Computed values

HISS predicts that BaAu4Bi [F-43m] has a compression modulus of 85 GPa.

HISS gives a 2D form of FeWO4Cl [P4/nmm, no. 129] (number of layers: 1) (remark: not the ground state) an IP of 9.75 eV.

rev-vdW-DF2 predicts that a sheet of ZrSiTe [P4/nmm] (1 layer) has a work function φ of 4.94 eV.

HSEsol predicts that SnPd7Te8 [Cm, no. 8] (pair in the far arrangement) has a near-Fermi-level density of states (DOS, window half-width ≈ 0.4 eV) of 0.457 states/eV per atom.

DFT-r2SCAN gives TiNiSi-type LaPdSn a near-Fermi-level density of states (DOS, window half-width ≈ 0.4 eV) of 0.663 states/eV per atom.

DFT-r2SCAN gives a (001) slab of LaNiAu2 [Cmcm, no. 63] (11.2 Å thick film) a near-Fermi-level density of states (DOS, window half-width ≈ 0.2 eV) of 0.424 states/eV per atom.

OFR2 gives Ir substituting for Si in Co3Si [P63/mmc] (1 in 6) (remark: doubtful: it includes the strain energy of another functional's geometry) a substitution energy of 1.61 eV.

optB86b-vdW predicts that Sb substituting for Hg in In4HgSeTe2 [P2/m] (1 in 4) has a near-Fermi-level density of states (DOS, window half-width ≈ 0.4 eV) of 0.380 states/eV per atom.

DFT-PBEsol predicts that a (11-20) slab of PtPd2Ge4 [R-3m, no. 166] (5.9 Å thick film) has a work function φ of 4.70 eV.

r²SCAN+D3(BJ) gives a neutral Sc-site vacancy (V_Sc) (site 2 of 4) in YScN2 [R3m, no. 160] (48-atom supercell, elemental reference states) a formation energy of 10.37 eV.

rVV10 gives InTe [R-3m, no. 166] a volume of 37.3 Å³/atom. Experiment gives InTe (Fm-3m) a volume of 29.22 Å³/atom (diffraction).

HISS predicts that a (100) slab of Mn2Ga5 [P4/mbm, no. 127] (13.0 Å thick film) has a magnetization M of 1.06 Bohr magnetons per atom.

PET-MAD-S 1.6+D3(BJ) (machine-learned potential) gives the (010) surface of AgSnInSe3 [Cmcm] (13.4 Å film) a specific surface energy of 0.32 J m⁻².

HSEsol gives a (110) slab of Sc2Pd2Ge3 [Cmcm, no. 63] (7.8 Å thick film) a calculated energy band gap of 0.00 eV.

DFT (LDA) predicts that a neutral O vacancy in Ti6Al2O [Fm-3m] (36-atom cell, from the pure elements) (remark: doubtful: it includes the strain energy of another functional's geometry) has a formation energy of 6.69 eV.

HISS+SOC predicts that a (010) slab of BiAs3Se6 [P2_1/m, no. 11] (7.7 Å thick film) has a calculated min. direct gap of 1.214 eV.

DFT (LDA) predicts that Fe substituting for Nb (Fe_Nb) in TaNbMo2S8 [Pmm2, no. 25] (substituted fraction x = 1/4) (remark: doubtful: it includes the strain energy of another functional's geometry) has a substitution energy of 1.07 eV.

DFT-r2SCAN gives a (100) slab of Hf2Zn2Ga [P4/mbm, no. 127] (9.6 Å thick film) a near-Fermi-level density of states (DOS, window half-width ≈ 0.2 eV) of 0.540 states/eV per atom.

HSE12s gives a (11-20) slab of MgSc4PdCu2 [R-3m, no. 166] (7.0 Å thick film) (remark: doubtful: it includes the strain energy of another functional's geometry) a specific surface energy of 1.26 J m⁻².

TM predicts that Ca2AuGa [Amm2, no. 38] (remark: doubtful: it includes the strain energy of another functional's geometry) has a formation energy from the elements of -0.51 eV/atom.

DFT-PBEsol predicts that a (100) slab of MgNiP [P4/nmm, no. 129] (11.3 Å thick film) has a specific surface energy of 1.22 J m⁻².

mBEEF gives Ta substituting for Ti (Ta_Ti) in HfZrTiNi4As4 [Pm, no. 6] (substituted fraction x = 1/4) a near-Fermi-level density of states (DOS, window half-width ≈ 0.4 eV) of 0.392 states/eV per atom.

r²SCAN+D3(BJ) gives Hf6ZrTiN2 [Fm-3m, no. 225] a formation energy from the elements of -0.78 eV/atom.

rVV10 gives a sheet of InSbSSe2 [P3m1] (1 layer) a mh* (harmonic average over directions) of 0.409 m₀.

mBEEF predicts that RhIn2 [Fm-3m, no. 225] (remark: doubtful: it includes the strain energy of another functional's geometry) has a formation energy from the elements of -0.41 eV/atom.

DFT-r2SCAN predicts that PtCuBi2 [P-3m1, no. 164] has a unit-cell parameter a of 4.407 angstrom, a lattice parameter c of 5.304 angstrom, a crystallographic density Dx of 12.59 g/cc, an average nearest-neighbor distance of 2.749 angstrom and a mean interatomic distance between copper and its 8 nearest neighbouring atoms of 2.833 angstrom.

HISS predicts that a (100) slab of ZrIn2Al [I4/mmm, no. 139] (4.1 Å thick film) has a work function φ of 4.03 eV.

rMS-RPBEl gives a neutral native Al interstitial (Al_i) in In5AlAs6 [P-1, no. 2] (36-site supercell) a near-Fermi-level density of states (DOS, window half-width ≈ 0.4 eV) of 0.402 states/eV per atom.

LAK gives BaIrSO [P21/m] a near-Fermi-level density of states (DOS, window half-width ≈ 0.4 eV) of 0.355 states/eV per atom.

r²SCAN+rVV10 gives gamma2-Mn5Al8 a near-Fermi-level density of states (DOS, window half-width ≈ 0.4 eV) of 0.481 states/eV per atom, a spin polarization near EF of -25.44 % and a largest on-site spin moment of 3.356 μB.

PET-OMat-S (machine-learned potential) gives the (11-20) surface of IrAg2CuAl4 [P3m1] (6.3 Å film) (remark: doubtful: the cells may differ in a second way, such as a distortion that only some of them made, so their differences needn't come from the stated change) a specific surface energy of 1.13 J m⁻².

DFT-PBEsol predicts that H substituting for O (next to 2 Cu) in Sr2CuO3 [Immm] (6.67% H) has a near-Fermi-level density of states (DOS, window half-width ≈ 0.4 eV) of 0.155 states/eV per atom.